- TaWSSe₃ (P3m1): rVV10 cell parameter a 3.394 angstrom, lattice constant c 12.80 angstrom
- ordered Si₀.₅Ge₀.₅ (I4̄m2): DFT (PBEsol) cell parameter a 3.934 angstrom, lattice constant c 16.63 angstrom, mass density 3.899 g cm⁻³, ⟨d_NN⟩ 2.396 angstrom, closest contact distance among atoms other than hydrogen 2.374 angstrom
- vacancy-ordered double perovskite Cs₂WCl₆ (Fm3̄m), Fe_W, 1 in every 4 substituted: DFT (PBEsol) cell parameter a 10.16 angstrom, average bond length at the dopant site (6 nearest neighbors) 2.264 angstrom, relative change in volume per atom 0.892 %
- Cu2ClBr (Pmc21): DFT (PBEsol) cell parameter a 3.836 angstrom, b-axis lattice constant 6.615 angstrom, lattice constant c 6.347 angstrom, mass density 5.000 g cm⁻³, ⟨d_NN⟩ 2.315 angstrom, shortest interatomic distance 2.275 angstrom
- titanium chromium nitride Ti₃Cr₂N₅ (R3̄m), C_N (next to 6 Ti), dopant: C, 20%: DFT (PBE) (remark: not the ground state) cell parameter a 3.006 angstrom, lattice constant c 36.16 angstrom, average bond length at the dopant site (6 nearest neighbors) 2.127 angstrom, relative change in volume per atom 1.352 %
- LaRhSi3 (I4mm): DFT (PBEsol) cell parameter a 4.239 angstrom, lattice constant c 9.795 angstrom, mass density 6.152 g cm⁻³, ⟨d_NN⟩ 2.519 angstrom, shortest interatomic distance 2.369 angstrom; vs expt.: a = 4.269, c = 9.836 Å (BaNiSn3-type tetragonal, 300 K, powder X-ray diffraction)
- PtSeTe (P3m1), P_Se, dopant: P, 11.1%: PBE+D3(BJ) cell parameter a 3.911 angstrom, lattice constant c 4.874 angstrom, average bond length at the dopant site (3 nearest neighbors) 2.453 angstrom, relative change in volume per atom -1.147 %
- InGa4PAs4 (Cm), Zn substituting for Ga (site 2 of 4), 25% Zn: DFT (PBE) cell parameter a 13.53 angstrom, b-axis lattice constant 4.051 angstrom, lattice constant c 10.04 angstrom, average bond length at the dopant site (4 nearest neighbors) 2.440 angstrom, relative change in volume per atom -0.774 %
- ScGe₂InTe₅ (P3m1): rVV10 cell parameter a 4.279 angstrom, lattice constant c 17.20 angstrom, mass density 5.741 g cm⁻³, ⟨d_NN⟩ 2.947 angstrom, average distance from In to its 3 nearest neighbors 2.892 angstrom
- Ag-Cu-Ni-Sn compound AgCuNiSn (Pm): DFT (PBEsol) cell parameter a 4.976 angstrom, b-axis lattice constant 4.355 angstrom, lattice constant c 5.466 angstrom, β angle of the conventional unit cell 90.92 deg
- ZrO2 (P42/nmc): DFT (PBEsol) cell parameter a 3.585 angstrom, lattice constant c 5.178 angstrom, mass density 6.149 g cm⁻³, ⟨d_NN⟩ 2.074 angstrom, average distance from Zr to its 4 nearest neighbors 2.074 angstrom; vs expt.: a = 5.11 Å (tetragonal, face-centred fluorite-type cell), density = 6.1 g/cm³ (tetragonal, theoretical density)
- ordered Sb₂Se₁.₅Te₁.₅ (P1̄): PBE+D3(BJ) cell parameter a 4.146 angstrom, b-axis lattice constant 7.134 angstrom, lattice constant c 10.17 angstrom